DFT-r2SCAN predicts that K2Zn2O3 (P21/c) has a calculated energy gap of 2.03 eV. DFT-HSE06 gives platinum(II) bromide (Pnnm) a calculated energy gap of 1.97 eV. DFT-HSE06 gives PSBr (Ama2) a calculated energy gap of 3.08 eV. DFT-r2SCAN predicts that Pd$_{6}$Si$_{2}$P (P$\bar{6}$2m) has a calculated energy gap of 0.00 eV. DFT-r2SCAN gives ZrZnIn2 (P4/mmm) a calculated energy gap of 0.00 eV. DFT-r2SCAN gives water (Cmc2$_{1}$) a calculated energy gap of 6.18 eV. Experimentally, H2O (ice, P63/mmc) has an optical gap of 7.4 eV (ultraviolet absorption edge). r2SCAN+rVV10 predicts that KSbP$_{2}$S$_{6}$ (P2$_{1}$) has a calculated energy gap of 2.63 eV. In the lab, KSbP2S6 (P21) shows an optical gap of 2.9 eV (give or take 0.1, at room temperature, by diffuse reflectance, on a powder). DFT-r2SCAN predicts that Zn$_{2}$Li$_{9}$P$_{2}$F$_{7}$ (P4/nmm) has a calculated energy gap of 1.25 eV. DFT-HSE06 gives Rb$_{2}$N$_{3}$Br (Pmc2$_{1}$) a calculated energy gap of 5.36 eV. DFT-r2SCAN predicts that Sr$_{14}$C$_{38}$P$_{7}$ (P$\bar{3}$) has a calculated energy gap of 0.00 eV. r2SCAN+rVV10 gives CdYCsSe$_{3}$ (Cmcm) a calculated energy gap of 2.66 eV. In experiments on it, the optical gap is 2.54 eV (for light along the 11.1 Å axis, at an unstated temperature, by optical absorption, on a single crystal). DFT-HSE06 predicts that LiBiS2 (P4/nmm) has a calculated energy gap of 1.16 eV. DFT-HSE06 predicts that magnesium indium sulfide (Fd$\bar{3}$m) has a calculated energy gap of 2.75 eV. DFT-HSE06 predicts that MgCuCsTe$_{2}$ (Cccm) has a calculated energy gap of 2.68 eV. DFT-HSE06 predicts that Ba$_{3}$O$_{4}$ (Imm2) has a calculated energy gap of 3.96 eV. GW (G0W0@r2SCAN) predicts that SiB$_{2}$N$_{3}$ (Imm2) has a calculated energy gap of 5.00 eV. DD-r2SCANH with spin-orbit coupling gives SrCdSn2O6 (R3) a calculated energy gap of 3.90 eV. DFT-HSE06 predicts that NaPb2BiS4 (P4/nmm) has a calculated energy gap of 0.00 eV. DFT-HSE06 predicts that SnAl$_{2}$CdSb$_{4}$ (I$\bar{4}$2m) has a calculated energy gap of 1.05 eV. DFT-HSE06 predicts that germanium disulfide (I$\bar{4}$2d) has a calculated energy gap of 3.70 eV. When GeS2 (phase not stated) is measured, the band gap is 3.4 eV. DFT-HSE06 gives GaCsSiO$_{4}$ (P6$_{3}$) a calculated energy gap of 5.98 eV. DFT-r2SCAN predicts that GaBO$_{2}$Te (C2) has a calculated energy gap of 1.95 eV. DFT-r2SCAN gives Be$_{2}$Ta$_{3}$ (P4/mbm) a calculated energy gap of 0.00 eV. Measurements on Be2Ta3 (P4/mbm) find a band gap of 0 eV (tetragonal, a metal, no gap). DFT-HSE06 gives CaSiB$_{2}$O$_{6}$ (R$\bar{3}$) a calculated energy gap of 7.90 eV.